white tin (Sn), (110) surface, 8.4 Å film by GGA-PBEsol (remark: doubtful) => electronic DOS in a window of about ±0.2 eV centered on the Fermi energy 0.630 states/eV per atom
hexagonal MoP(11-20), 8.0 Å film by GGA-PBEsol => surface formation energy 2.74 J/m2
malayaite (SnCaSiO5) by GGA-PBEsol => volume per atom 12.3 Å³ per atom [observed: volume 12.17 Å³/atom (diffraction)]
TiHf2C3(001) (space group Immm), 4.8 Å film by GGA-PBEsol => avg. NN distance rNN 2.187 Å, separation of the film's two opposite outermost atomic planes 3.016 Å, closest atom–atom distance 2.178 Å
Mn2CoNiSb2 (space group R3m), Bi substituting for Sb (next to 3 Co and 1 Ni), 1 in 8 by GGA-PBEsol => length of lattice vector a 4.087 Å, unit cell dimension c 20.10 Å, average distance from the impurity site to the 4 nearest atoms 2.561 Å, relative change in volume per atom 1.086 %
MoWC2 (space group Pmm2), neutral vacant C site (next to 4 Mo and 2 W), 32-atom cell by GGA-PBEsol (remark: doubtful) => electronic DOS in a window of about ±0.4 eV centered on the Fermi energy 0.263 states/eV per atom
SrPbNb2O6 (space group Fm-3m) by GGA-PBEsol => volume per atom 13.1 Å³ per atom
Sn2GeSi(11-20) (space group P3m1), 8.4 Å film, hydrogen-capped by GGA-PBEsol => excess energy per unit surface area vs. the bulk and free H2 molecules 0.149 J/m2
CuNiY2Mg (space group Cmmm) by LDA => volume per atom 19.4 Å³ per atom
Sb2SeTe2 (space group Pm), two-dimensional (2D) nanosheet, 2 layers by PBE+D3(BJ) => avg. NN distance rNN 2.938 Å, thickness d from the bottommost to the topmost atom 17.16 Å, mean spacing of neighbouring layers 9.857 Å
NiVF(11-20) (space group R3m), 6.6 Å film by LDA (remark: doubtful: it includes the strain energy of another functional's geometry) => surface formation energy 1.65 J/m2
CdGeN2 (space group P3m1) by GGA-PBEsol => electronic DOS in a window of about ±0.2 eV centered on the Fermi energy 0.114 states/eV per atom, G_VRH 48.67 GPa, modulus of elasticity (Hill average) 129.7 GPa, C11 174.1 GPa, C12 91.39 GPa, C13 87.48 GPa
WO2 (space group P21/c) by GGA-PBE => electronic DOS in a window of about ±0.4 eV centered on the Fermi energy 0.232 states/eV per atom
Zr3WMo2N6 (space group P1), neutral Mo-on-Zr antisite (site 2 of 3), 36-atom cell by r²SCAN => electronic DOS in a window of about ±0.4 eV centered on the Fermi energy 0.295 states/eV per atom
SnSi2C3 (space group P3m1), neutral vacant Si site (site 2 of 2), 24-atom cell by GGA-PBE => mean outward relaxation of the nearest neighbours around the defect 0.319 Å, max. displacement of host atoms 0.377 Å
InScN2, (110) slab, about 9 Å thick ({100} on the underlying cubic axes), with Y for the outermost Sc by GGA-PBE => work function 3.27 eV